Simulation summary

When monoclinic NbB₃ (C2/c) is calculated with r2SCAN, the width of the hyperbolic range of photon energy is 0.00 eV, the chroma C* is 7, the lightness L* is 79, the redness a* is 0.00, the yellowness b* is 7 and the least plasma energy over polarisations is 4.16 eV.

When τ-MnAl (P4/mmm) is calculated with PBEsol, the largest spin polarisation along any direction of a current that phonons alone scatter is 0.00 %, the size of the mean spin polarisation of a current that phonons alone scatter is 0.00 % and the phonon-limited resistivity at 300 K along the best direction is 13.68 μΩ cm.

Experiment gives As2Se2S (amorphous) an optical gap of 1.62 eV (298 K, photon energy where absorption coefficient is about 8 cm-1, optical transmission). We ran HSE06 on As2Se2S (C2/m) and found that its theoretical band gap is 1.1 eV.

When ScRh6P4 (P-6) is calculated with r2SCAN, the density is 8.48 g/cm³, the energy above competing phases is 46 meV/atom, the cohesive energy is 5.52 eV/atom and the states at Fermi level is 0.39 per eV per atom.

Measurements on ScNdO3 (Pnma) find an optical gap of 5.52 eV (extrapolated as a direct edge, at an unstated temperature, by spectroscopic ellipsometry, on a film). When orthorhombic ScNdO₃ (Pnma) is calculated with HSE06 (remark: 4f levels left out), the theoretical band gap is 6.2 eV.

When rhombohedral In₆TeO₁₂ (R-3) is calculated with HSE06, the theoretical least direct gap is 2.98 eV, the density is 7.19 g/cm³ and the energy above competing phases is 13 meV/atom.

We ran r²SCAN, of the electrons alone, at long wavelengths on alpha-Sr₃P₂O₈ and found that its birefringence is 0.008 and its refractive index is 1.721.

We ran r2SCAN on Sc4SeS5 (Cm) and found that its net moment is 0.0 μB/atom.

When the orthorhombic Ga₂Ca₂O₅(111) surface (Pbca) is calculated with r2SCAN, the ionization energy is 5.8 eV.

We ran r²SCAN+DMFT at 600 K with U = 4.9 eV and a fixed double counting, paramagnetic, with an assumed rate for phonons on tetragonal Fe₄VTi₅ (P4/mmm) (u: 4.9, double counting: fixed, bands: r2scan, kelvin: 600) (remark: with mostly assumed scattering) and found that its paramagnet's resistivity at 600 K by DMFT is 56 μΩ cm and its paramagnet's Seebeck coefficient at 600 K by DMFT is -4 μV/K.

When tetragonal TaZrN (P4/nmm) (gap: HSE06) is calculated with Meep, on PBEsol, the mask's difference in best focus between two pitches is 5.6 nm and the contrast of the mask's dense lines is 95.6 %.

We ran r2SCAN on the monoclinic VNb₂C₃(20-1) surface (C2/m) and found that its work function is 3.8 eV.

We ran r²SCAN+U+rVV10 on orthorhombic CuLi₃O₂F₂ (Cmmm) and found that its energy of formation is -2.2 eV/atom.

When MgMo2O4 (I-4m2) is calculated with r2SCAN, the largest atomic moment is 0.86 μB and the magnetisation is 0.00 T.

When monoclinic Sn₂Zn₂SbP₃ (C2) is calculated with r²SCAN+rVV10, the lattice thermal conductivity along a at 300 K by the Boltzmann equation in r2SCAN is 17.86 W/(m K), the lattice thermal conductivity along b at 300 K by the Boltzmann equation in r2SCAN is 17.55 W/(m K), the lattice thermal conductivity along c at 300 K by the Boltzmann equation in r2SCAN is 19.96 W/(m K), the free path beyond which half of the heat is carried at 300 K by the Boltzmann equation in r2SCAN is 228.5 nm, the mean lattice thermal conductivity with one isotope of each element at 300 K by the Boltzmann equation in r2SCAN is 19.73 W/(m K) and the share of the heat-carrying phonons' scattering that is by four-phonon collisions in r2SCAN with dispersion forces at 300 K is 14.1 %.

We ran HSE06 on Ag2BeSiSe4 (I-4) and found that its theoretical band gap is 2.5 eV.

When Zn2As2O7 (C2/m) is calculated with HSE06, the theoretical band gap is 4.2 eV.

When orthorhombic Mo₃In₂O₁₂ is calculated with HSE06, the theoretical band gap is 5.6 eV.

We ran HSE06 with spin-orbit coupling on orthorhombic AuCsTe (Pmma) and found that its inversion energy by HSE06 (negative if inverted) is 1.69 eV, its band gap by HSE06 with spin-orbit coupling is 1.69 eV and its topological band gap by HSE06 is 0.00 eV.

When the monoclinic Zn₂CdMg₂Te₅(30-1) surface (C2) is calculated with r²SCAN+rVV10, the ionization energy is 5.7 eV.

When SrNiSn2 (Cmcm) is calculated with r²SCAN, from the optical spectrum, the plasma energy of the free electrons is 4.38 eV.

When tetragonal TiZrN (I4₁md) is calculated with r2SCAN, the density is 5.79 g/cm³, the energy above competing phases is 93 meV/atom, the cohesive energy is 6.38 eV/atom and the states at Fermi level is 0.43 per eV per atom.

When monoclinic ZnNi₂B (C2/m) is calculated with phonons alone in r²SCAN, at 300 K, the mean free path of electrons at 300 K in r2SCAN, with any correction for spin-orbit coupling is 9.4 nm and the phonon-limited resistivity at 300 K is 13.33 μΩ cm.

We ran r²SCAN with independent particles and r²SCANh's gap, at 589 nm on trigonal WTiZnBa₃O₉ (P3m1) (gap: own, wavelength: 589, thickness: 500) and found that its refractive index at 589 nm, if that lies below the direct gap is 2.233 and its birefringence at 589 nm, if that lies below the direct gap is 0.038.